According to GGA-PBEsol, Mn2FePd (P4/mmm) (on the lattice of Mn2FeNi) has a mean distance to the nearest neighbour of 2.404 Å and a mean distance from the Pd site to its 8 nearest neighbours of 2.526 Å. At the GGA-PBE level, Si3GePd2 (F222) shows a volume of 15.7 Å³/atom. According to PET-MAD-S 1.6 (machine-learned potential), Al4PAs3 (Amm2, No. 38) has a bulk modulus of 70 GPa. At the PET-OMat-S (machine-learned potential) level, InGa4N5 (R3m, No. 160) ((0001)-plane biaxial strain: +3%) shows an energy relative to the unstrained cell of 22.92 meV/atom and a mean in-plane stress, positive in tension of 9.234 GPa. At the r2SCAN meta-GGA level, ScYO3 (R-3c, No. 167) (in the unit cell of ScLuO3) shows a calculated smallest direct gap of 4.167 eV. According to AM05, tetrarooseveltite (bismuth orthoarsenate) ((001)-plane biaxial strain: +2%) has an electron effective mass of 0.54 m_e. As measured, unstrained Cs2PtCl6 (Fm-3m) has a volume of 29.41 Å³/atom (diffraction). According to SevenNet-l3i5 (machine-learned potential), cesium hexachloroplatinate(IV) (Fm-3m, No. 225) (ε_[001] = +0.75%, uniaxial) has a volume of 32.7 Å³/atom. At the GGA-PBEsol level, CuPt-ordered InGaAs2 (R3m, No. 160) ((0001)-plane biaxial strain: -1%) (remark: without LO-TO splitting) shows a highest zone-center phonon of 253 cm-1. According to PBEsol+D3, antifluorite diberyllium carbide (uniaxial [110] strain of +3%, laterally clamped) has a calculated smallest direct gap of 3.837 eV. At the SevenNet-l3i5 (machine-learned potential) level, Mg14CdSb (P-6m2, No. 187) shows a formation energy of -0.04 eV/atom. According to DFT-LDA, KCoO2 (Cmme, No. 67) (+3% equibiaxial strain in (001), other strain components zero) has a magnetic moment of 0.00 μB/atom. According to SevenNet-l3i5+D3(BJ) (machine-learned potential), CsInCl4 (P4_2/nmc, No. 137) (at 4 GPa) has a volume of 30.2 Å³/atom. According to PBE+U, K3Ni2O4 (Cmcm, No. 63) has a magnetic moment of 0.00 μB/atom. At the rSCAN level, cubic SrHfO3 (Pm-3m) shows an electron effective mass of 0.48 m_e. At the r2SCAN meta-GGA level, barium triselenide (P-42_1m, No. 113) ((001)-plane biaxial strain: +2.25%) shows a strain normal to the (001) plane of -1.361 %. According to HSE06@PBE, In2AlP2As (P3m1, No. 156) ((0001)-plane biaxial strain: +1.5%) has a calculated smallest direct gap of 1.307 eV. At the PET-OMat-S (machine-learned potential) level, Hf4Co7Ge6 (Im-3m) (+2.4% biaxial strain in the (110) plane, other dimensions held) shows an energy relative to the unstrained cell of 19.78 meV/atom and a mean in-plane stress, positive in tension of 8.719 GPa. At the revPBE level, Ca2CdGe (Fmmm, No. 69) shows a volume of 26.8 Å³/atom. According to r2SCAN+rVV10, LiH4CoO4 (P-1, No. 2) (remark: doubtful: it includes the strain energy of another functional's geometry) has a formation energy of -1.34 eV/atom. At the r2SCAN meta-GGA level, Ruddlesden-Popper Sr2ZrO4 (I4/mmm) (+1% uniaxial strain along [110], other dimensions held) shows a mean distance to the nearest neighbour of 2.177 Å, a shortest distance from Sr to its first shell of neighbours of 2.405 Å and a longest distance from Sr to its first shell of neighbours of 2.405 Å. According to MACE-MPA-0 (machine-learned potential), HfZrGe2O8 (P2) has a bulk modulus of 175 GPa. According to SevenNet-0 (machine-learned potential), Li2VScO4 (P2/m, No. 10) has a volume of 10.0 Å³/atom. At the PBE+D3(BJ) level, Mo2SeTe3 (P3m1, No. 156) ((0001)-plane biaxial strain: -0.75%) shows a hole mass (harmonic mean over directions) of 2.202 m_e, an energy relative to the unstrained cell of 1.511 meV/atom and a mean in-plane stress, positive in tension of -1.329 GPa. At the GGA-PBE level, Pb6S3Se2Te (P4/mmm, No. 123) (at 1 GPa) shows a volume of 29.5 Å³/atom. According to MACE-MPA-0 (machine-learned potential), Ta3Ru2Rh2Co5 (Pmm2, No. 25) has a bulk modulus of 261 GPa. At the GGA-PBEsol level, Co3Ni3Cd2N2 (Pmmm, No. 47) (uniaxial [100] strain of +4.5%, laterally clamped) shows a magnetic moment of 0.37 μB/atom. At the GGA-PBE level, PrLaNi2Ge4 (Immm, No. 71) shows a lattice constant a of 4.314 Å, a lattice constant b of 8.714 Å and a lattice constant c of 16.41 Å. According to WC, AgNiF4 (Cmmm, No. 65) (remark: doubtful) has a density of states within about 0.2 eV of the Fermi level of 0.388 states/eV per atom and a spin polarisation near the Fermi level of 33.45 %. In the lab, H2FeO2 (Cmcm) shows a volume of 7.45 Å³/atom (diffraction). According to r2SCAN+rVV10, H2FeO2 (P-3m1) has a volume of 8.1 Å³/atom. At the GW (G0W0 from PBEsol) level, InGa2AlAs4 (Pm, No. 6) shows a calculated band gap of 1.16 eV. At the PBE+D3(BJ) level, TiSe2 (P-3m1) (on the lattice of SnSe2) shows a mean distance to the nearest neighbour of 2.631 Å and a mean distance from the Ti site to its 6 nearest neighbours of 2.631 Å. According to GGA-PBEsol, Pb6O (P-31c, No. 163) has a density of states within about 0.4 eV of the Fermi level of 0.454 states/eV per atom.